Ta₂HfSi₆ (No. 21) / GGA-PBEsol / density of states within about 0.2 eV of the Fermi level 0.210 states/eV per atom / shear modulus (Hill average) 143.2 GPa / Young's modulus (Hill average) 339.7 GPa / Poisson's ratio (Hill average) 0.186 / longitudinal speed of sound in a polycrystal 6.465 km/s / transverse speed of sound in a polycrystal 4.014 km/s
Nb2Zr4B3C (C2) / HSE (remark: without LO-TO splitting) / highest zone-center phonon frequency 642 cm-1
RbN₃ (No. 166), in the KN₃ lattice / r²SCAN / theoretical band gap 4.68 eV
La2Rh3Au (R-3m) / GGA-PBEsol / lowest optical phonon at the zone centre (negative if imaginary) 51.68 cm⁻¹ / resistivity from phonons at 300 K (in the basal plane) 42.99 μΩ cm / resistivity from phonons at 300 K (along c) 42.55 μΩ cm / electron-phonon coupling constant λ 0.466 / electrons' mean free path at 300 K 3.539 nm
chalcopyrite CuGaSe₂, uniaxial [100] strain of +0.8% / DD-RSH-CAM / theoretical smallest direct gap 1.766 eV; vs experiment: unstrained CuGaSe2 (I-42d): band gap 1.69 eV (295 K, E0(A) transition)
In₇PAs₆ (No. 160) / HSE / theoretical band gap 0.47 eV
NaLaTe₂ (No. 164) / evGW0@r²SCAN / theoretical band gap 2.43 eV
La₂Zn₂GeSn (No. 187) / MACE-MPA-0 (machine-learned potential) / volume 25.0 Å³/atom
Be₂CdZnTe₄ (No. 156) / r²SCAN+D3(BJ)-ATM / lowest optical phonon at the zone centre (negative if imaginary) 28.44 cm⁻¹ / mean electronic relative permittivity 7.221 / long-wavelength refractive index (mean over directions) 2.687
Ca₄SbTe₂Cl (No. 139) / AM05 / hole mass (harmonic mean over directions) 0.505 m_e
CdNb₂O₆ (No. 12) / RS-DDH / theoretical smallest direct gap 5.459 eV
YLaAgCu (F-43m) / WC / density of states within about 0.2 eV of the Fermi level 0.846 states/eV per atom